When 2H-silver gallium oxide (space group P6₃/mmc) (-1.2% biaxial strain in the (0001) plane) is calculated with DFT-PBE (remark: without LO-TO splitting), the top optical phonon is 658 cm⁻¹. In experiments on unstrained AgGaO2 (3-layer polytype, R-3m), the highest zone-centre phonon is 674 cm⁻¹ (powder, Raman). We ran SevenNet-0 (machine-learned potential) on Pd₂SiGe (space group Pmc2₁) (remark: without LO-TO splitting) and found that its top optical phonon is 304 cm⁻¹. We ran GFN1-xTB (tight binding) on Ge₉Si (space group I4̄m2) (+1.2% shear strain between [001] and [100]) (remark: without LO-TO splitting) and found that its top optical phonon is 312 cm⁻¹. When GaCa₄LiAs₄ (space group Cm) (+2.4% uniaxial strain along [001], other dimensions held) is calculated with DFT-PBE (remark: without LO-TO splitting), the top optical phonon is 453 cm⁻¹. We ran DFT-PBE on HfSnO₄ (space group Cmmm) (remark: doubtful; without LO-TO splitting) and found that its top optical phonon is 738 cm⁻¹. We ran DFT-PBEsol on tetragonal PbTiO3 (space group P4mm) (+0.8% biaxial strain in the (001) plane) (remark: without LO-TO splitting) and found that its top optical phonon is 631 cm⁻¹. When unstrained PbTiO3 (tetragonal, P4mm) is measured, the highest zone-centre phonon is 794 cm⁻¹ (single crystal, A1(LO3) mode, Raman). We ran PET-OMAD-S (machine-learned potential) on Nb₂Hf₂ZrN₅ (space group R3m) (remark: without LO-TO splitting) and found that its top optical phonon is 560 cm⁻¹. We ran PET-OMat-S (machine-learned potential) on Al₄GaP₅ (space group R3m) (remark: without LO-TO splitting) and found that its top optical phonon is 466 cm⁻¹. When MoSSe (space group P6̄m2) (-2% biaxial strain in the (0001) plane) is calculated with PBE+D3(BJ) (remark: without LO-TO splitting), the top optical phonon is 465 cm⁻¹. In experiments on MoSSe (P3m1), the highest zone-centre phonon is 442 cm⁻¹ (film, 1 layer, 10 K, Raman). When ZnPt₃ (space group Pm3̄m) (on the lattice of Ag3Zn) is calculated with DFT-PBE (remark: without LO-TO splitting), the top optical phonon is 129 cm⁻¹. We ran DFT (LDA) on TiSiC2 (space group P3m1) (-1% biaxial strain in the (0001) plane) (remark: without LO-TO splitting) and found that its top optical phonon is 845 cm⁻¹. We ran PET-OMat-S (machine-learned potential) on Dy₂KRbS₄ (space group C2/m) (remark: without LO-TO splitting) and found that its top optical phonon is 267 cm⁻¹. When Nb₂TiN₃ (space group P3̄m1) is calculated with PET-OMAD-S (machine-learned potential) (remark: without LO-TO splitting), the top optical phonon is 592 cm⁻¹. When NiCoSi₄ (space group P4/mmm) (+1% biaxial strain in the (001) plane) is calculated with DFT-PBEsol (remark: without LO-TO splitting), the top optical phonon is 437 cm⁻¹. When WIn₂O₆ (space group P4₂/mnm) (+2% biaxial strain in the (001) plane) is calculated with DFT-PBE (remark: without LO-TO splitting), the top optical phonon is 775 cm⁻¹. When BiSnCu₂ (space group P6̄m2) is calculated with MACE-MPA-0 (machine-learned potential) (remark: without LO-TO splitting), the top optical phonon is 185 cm⁻¹. We ran DFT-PBEsol on Si3Ge5 (space group P-43m) (remark: without LO-TO splitting) and found that its top optical phonon is 402 cm⁻¹. We ran DFT-PBE on PbFCl (space group P6₃/mmc) (+1% uniaxial strain along [0001], other dimensions held) (remark: without LO-TO splitting) and found that its top optical phonon is 235 cm⁻¹. We ran MACE-MPA-0+D3(BJ) (machine-learned potential) on Zr₂InRbO₆ (space group I4̄2m) (at 2 GPa) (remark: without LO-TO splitting) and found that its top optical phonon is 756 cm⁻¹. We ran DFT-PBE on MoHfN₂ (space group P3̄m1) (remark: without LO-TO splitting) and found that its top optical phonon is 541 cm⁻¹. We ran SevenNet-l3i5 (machine-learned potential) on Ni₂CoFeB₄ (space group Pm) (remark: without LO-TO splitting) and found that its top optical phonon is 687 cm⁻¹. We ran MACE-MPA-0 (machine-learned potential) on SnMoZr₂Te₈ (space group P2/m) (remark: doubtful: it relaxed to a cell whose proportions differ from the given one's by over 8%; without LO-TO splitting) and found that its top optical phonon is 173 cm⁻¹. When In3GaSe2S2 (space group R3m) is calculated with PET-OMat-S+D3(BJ) (machine-learned potential) (remark: without LO-TO splitting), the top optical phonon is 284 cm⁻¹. When alpha-cristobalite germanium dioxide is calculated with DFT (r2SCAN) (remark: without LO-TO splitting), the top optical phonon is 948 cm⁻¹. In the lab, GeO2 (rutile, P42/mnm) shows a highest zone-centre phonon of 870 cm⁻¹ (single crystal, nonpolarized backscattering Raman).